DFT results

PET-MAD-S 1.6 (machine-learned potential) run on Ag6SrAs2 (P4/mmm), pressure: 12 GPa finished: volume = 17.6 Å³ per atom
r2SCAN run on IrSrGe3 (I4mm), -0.75% strain applied along the [110] axis finished: volume = 20.2 Å³ per atom
PBEsol run on PbBi2FeO6 (R3) finished: volume = 14.1 Å³ per atom
r2SCAN run on ZnCoCa2O6 (C2/m) finished: volume = 10.8 Å³ per atom
PBEsol run on Al4Sb3Se (Cmmm) finished: volume = 22.3 Å³ per atom
r2SCAN run on GdNiO2 (P4/mmm), at 4 GPa finished: volume = 11.6 Å³ per atom
r2SCAN run on MoTa2O8 (Cmm2), (100) plane strained biaxially by +2.4% finished: volume = 14.3 Å³ per atom
r2SCAN+rVV10 run on C10H12N2O8S2 (P-1), at 0.5 GPa finished: volume = 9.7 Å³ per atom; vs experimental value: C10H12N2O8S2 (P-1) at ambient pressure: volume 10.53 Å³/atom (diffraction)